{"compound": "Mg₃BaSiN₄", "space_group": "P1̄", "method": "r²SCAN", "shear modulus [GPa]": 67, "Young modulus [GPa]": 165}
{"compound": "NaLi2Mg2F7", "space_group": "I4/mmm", "method": "r²SCAN", "total magnetic moment per atom [Bohr magnetons per atom]": 0.00}
{"compound": "Mg₂FeO₄ (magnesium iron oxide)", "space_group": "C2/c", "method": "r2SCAN+U", "E_f [eV/atom]": -2.31}
{"compound": "Y₂Ca₂SiS₃", "space_group": "Pmmn", "method": "r²SCAN", "shear modulus [GPa]": 43.8, "Young modulus [GPa]": 107}
{"compound": "SiF4", "space_group": "I-42m", "method": "rev-vdW-DF2", "average volume per atom [Å^3/atom]": 14.9, "measured": "SiF4 (I-43m): volume = 15.83 Å³/atom (diffraction)"}
{"compound": "SiH3F", "space_group": "Cmc21", "method": "r²SCAN", "total magnetic moment per atom [Bohr magnetons per atom]": 0.00}
{"compound": "ThNiP", "space_group": "P4/nmm", "method": "r²SCAN", "total magnetic moment per atom [Bohr magnetons per atom]": 0.00}
{"compound": "intermetallic Pt₂TiGa", "space_group": "P6₃/mmc", "method": "r²SCAN", "total magnetic moment per atom [Bohr magnetons per atom]": 0.00}
{"compound": "intermetallic YRhIn₅", "space_group": "P4/mmm", "method": "GGA-PBE", "total magnetic moment per atom [Bohr magnetons per atom]": 0.00}
{"compound": "K₂PaF₇ (potassium protactinium fluoride)", "space_group": "C2/c", "system": "ion: F, by: vacancy", "method": "the learned potential PET-MAD (on structures that it relaxed and DFT didn't)", "fluorine vacancy migration energy Em (machine-learning interatomic potential) [eV]": 0.16}
{"compound": "NaMnVF₆ (sodium manganese vanadium fluoride)", "space_group": "P3̄1c", "method": "GGA-PBE", "density ρ [g/cm^3]": 3.48, "energy above the convex hull of competing phases [meV/atom]": 30, "cohesive energy (E_coh) [eV/atom]": 4.58}
{"compound": "GeNb₂Te₄", "space_group": "P2₁/c", "method": "r²SCAN", "calculated band gap [eV]": 0.10}
{"compound": "GdNi4In", "space_group": "F-43m", "method": "r²SCAN", "density ρ [g/cm^3]": 9.77, "energy above the convex hull of competing phases [meV/atom]": -14, "cohesive energy (E_coh) [eV/atom]": 4.51, "N(EF) [per eV per atom]": 0.65}
{"compound": "MgZrN₂ (magnesium zirconium nitride)", "space_group": "R3̄m", "method": "r²SCAN", "density ρ [g/cm^3]": 5.20, "cohesive energy (E_coh) [eV/atom]": 5.84}
{"compound": "layered CrLiO₂", "method": "r²SCAN", "density ρ [g/cm^3]": 4.36, "cohesive energy (E_coh) [eV/atom]": 5.12}
{"compound": "Y₂OS₂", "space_group": "P2₁/c", "method": "diffusion Monte Carlo on cohesion (with LDA's fixed nodes, against r2SCAN)", "cohesive energy correction ΔE_coh from diffusion quantum Monte Carlo [eV/atom]": 0.08}